Calculated properties

compound & space group & system & functional & remark & result & expt. \\
\hline
argutite (GeO2) & - & (001) surface plane, 7.2 Å thick & DFT (PBEsol) & - & surface energy 2.30 J/m² & - \\
ScInAl2O6 & R3 & - & SevenNet-0 (machine-learned potential) & - & formation energy -2.76 eV per atom & - \\
rutile HfO2 & P42/mnm & - & PBE0@PBE & - & calculated band gap 6.59 eV & HfO2 (phase not stated): band gap = 5.8 eV \\
Co3NiSi4 & R3 & neutral Si vacancy (next to 6 Co, 1 Ni and 6 Si), 32-atom cell, from the pure elements & DFT (r2SCAN) & doubtful: it includes the strain energy of another functional's geometry & formation energy 1.36 eV & - \\
LaPd2Sb2 & P4/nmm & neutral point defect V_Sb (4-fold site), 30-atom supercell, referenced to the pure elements & DFT (r2SCAN) & - & formation energy 1.10 eV & - \\
Sc2Y3AlN6 & P2/m & neutral point defect V_N (next to 4 Sc and 2 Y), 24-atom simulation cell & DFT (PBE) & - & mean outward shift of the defect site's first shell of neighbours 0.068 Å; largest shift of a host atom 0.180 Å & - \\
ordered CdSe0.5S0.5 & P-4m2 & - & WC & doubtful: it includes the strain energy of another functional's geometry & energy of mixing from CdS and CdSe in the F-43m structure 5.591 meV/atom & - \\
ordered In0.2Ga0.8P(010) surface & Cm & 3.9 Å thick & HSE06@PBE & - & calculated band gap 2.57 eV & - \\
rutile-type SiO2 & - & point defect N_O, doped with 3.12% nitrogen and biaxially strained by +1% in the (001) plane & DFT (r2SCAN) & - & net spin moment of the cell 1 μB; largest spin moment on one atom 0.590 μB & - \\
ordered Ta0.5Nb0.5C(11-20) surface & R-3m & 6.3 Å thick & DFT (PBE) & - & surface energy 3.19 J/m² & - \\
Pb4SnSe5(110) surface & I4/mmm & 12.1 Å thick & DFT (LDA) & - & ionization potential 4.53 eV & - \\
AuAg3 & P63/mmc & - & DFT (PBEsol) & - & lattice constant a 5.728 Å; lattice constant c 4.714 Å; density 12.91 g/cm³; mean distance to the nearest neighbour 2.863 Å; shortest distance between two atoms 2.863 Å & - \\
In3Sr & P63/mmc & - & PET-OMAD-S (machine-learned potential) & - & formation energy -0.37 eV per atom & - \\
ordered Sb2S1.5Te1.5 & Cm & - & PET-OMat-S+D3(BJ) (machine-learned potential) & - & volume 27.7 Å³ per atom & - \\
Lu2Pd2In(100) surface & P4/mbm & 11.4 Å thick & PET-OMat-S (machine-learned potential) & - & surface energy 1.17 J/m² & - \\
Al6SbP2As3 & P31m & - & SCAN & doubtful: it includes the strain energy of another functional's geometry & formation energy -0.57 eV per atom & - \\
chalcopyrite CuAlSe2(110) surface & - & 5.9 Å thick & HSE03 & - & electron affinity 4.78 eV & - \\
cubic InP(110) surface & F-43m & 8.3 Å thick & DFT (PBE) & doubtful: it includes the strain energy of another functional's geometry & surface energy 0.58 J/m² & surface energy = 0.86 J/m² ((110) face, fracture surface energy) \\
MoCo2B4(100) surface & Immm & 4.5 Å thick & DFT (PBE) & - & surface energy 3.09 J/m² & - \\
Cd3ZnSeTe3 & R3m & Cu substituting for Cd (site 3 of 3), 1 in 12 & DFT (PBE) & - & substitution energy 1.07 eV & - \\
ordered Si0.5Ge0.5 & P1 & neutral point defect V_Si (site 4 of 5), 30-atom simulation cell & DFT (r2SCAN) & - & mean outward shift of the defect site's first shell of neighbours -0.227 Å; largest shift of a host atom 0.366 Å & - \\
ordered Ge0.25Si0.75 & C2/m & - & DFT (PBEsol) & - & calculated smallest direct gap 0.770 eV & - \\
In2AlSb3 & I-4m2 & - & DFT (r2SCAN) & - & volume 33.2 Å³ per atom & - \\
IrPtGe2 & Pmn21 & (100) surface, 5.5 Å film & DFT (LDA) & - & density of states within about 0.2 eV of the Fermi level 0.479 states/eV per atom & - \\
anatase-type ZrO2 & - & - & revPBE & - & calculated smallest direct gap 3.961 eV & ZrO2 (monoclinic, P21/c): smallest direct gap = 5.3 eV (electron energy loss spectroscopy) \\
NiPS3 & C2/m & sheet, 2 layers & r²SCAN+rVV10 & not the ground state & ionization potential 5.64 eV & NiPS3 (C2/m): ionisation energy = 6.2 eV (UV photoelectron spectroscopy) \\
PtS2 & P-3m1 & two-dimensional (2D) nanosheet, 2-layer & PBE+D3(BJ) & - & cleavage energy 0.61 J/m² & - \\
Fe3Ni5B4 & Pm & - & DFT (r2SCAN) & - & net magnetic moment 0.70 μB per atom & - \\
TiIrO4 & Cmmm & - & DFT (PBEsol) & - & lattice constant a 6.416 Å; lattice constant b 6.454 Å; lattice constant c 3.065 Å; density 7.957 g/cm³; mean distance to the nearest neighbour 1.970 Å; shortest distance between two atoms 1.968 Å & - \\
FeCoPd4 & Cm & - & DFT (PBEsol) & - & mean distance from Co to its 12 nearest neighbours 2.646 Å; mean distance from Pd to its 12 nearest neighbours 2.694 Å & - \\
Zr3Ag & P4/mmm & point defect Cd_Ag, -1% biaxial strain in the (001) plane, 1/8 doping & DFT (r2SCAN) & - & density of states within about 0.4 eV of the Fermi level 1.136 states/eV per atom & - \\
Cu & Fm-3m & neutral Cu vacancy, 27-atom cell, from the pure elements & DFT (PBE) & - & formation energy 0.95 eV & Cu (Fm-3m): vacancy formation energy = 1.17 eV (monovacancy, trapping model analysis, positron annihilation) \\